DFT results

In the lab, SiO2 (C2221) shows a = 5.034, b = 8.755, c = 8.212 Å (diffraction, on the paper's own axes) and a density of 2.26 g/cm³ (α-tridymite). According to r²SCAN, SiO2 [C222_1, #20] has a lattice constant a of 4.941 Å, a lattice constant b of 8.845 Å, a lattice constant c of 8.205 Å, a density of 2.226 g/cm³, a mean distance to the nearest neighbour of 1.607 Å and a shortest distance between two atoms of 1.602 Å.

At the GGA-PBE level, SnSi4Ge4C [Cm, #8] shows a density of 4.384 g/cm³, a mean distance to the nearest neighbour of 2.248 Å, a lattice constant a of 12.66 Å, a lattice constant b of 3.846 Å, a lattice constant c of 9.465 Å and a β of the conventional cell of 118.7 °.

According to MACE-MPA-0+D3(BJ) (machine-learned potential), Hg substituting for Al (next to 1 As and 3 P) in Al4P3As [Amm2] (1 in 16) has a substitution energy of 1.89 eV.

At the r2SCAN+D3(BJ)-ATM level, MgAu2Al (10-10) [P6_3/mmc, #194] (7.6 Å film) shows a work function of 4.36 eV.